Calculated properties

crystal  space group  case  theory  calculated band gap [eV]  measured
RuCo  Pmma  -  r2SCAN+SOC  0.00  -
barium metaniobate  Pmma  +1.2% biaxial strain in the (001) plane  LDA  1.83  unstrained BaNb2O6 (C2221): band gap = 3.84 eV (powder, diffuse reflectance)
Ag2HgSiS2Te2  C2  -  GW (G0W0 from r2SCAN)  1.16  -
Al5NAs2Sb2  Cm  at 0.5 GPa  MS-B86bl  0.00  -
In2TeS4  C2/m  -  LDA  0.62  -
InScAl2N4  P3m1  on the lattice of InGaAl2N4  evGW0@r2SCAN  3.02  -
La4Ti3O12  R-3  at 12 GPa  HSE06  4.60  La4Ti3O12 (R-3) at ambient pressure: band gap = 3.95 eV (powder, diffuse reflectance onset)
SrCu4Sn2  I4/mcm  +2.4% biaxial strain in the (001) plane  HSE12s  0.00  -
HfTaAg  P4/nmm  -  r²SCAN  0.00  -
Lu3TiSn2N2  P3m1  -  HSE06  0.00  -
Mg2Sc2Hf  I4/mmm  on the lattice of Mg2Sc2Ti  LDA  0.00  -
C2Cl4N3P  Cmcm  -  DD-r2SCANH  6.92  -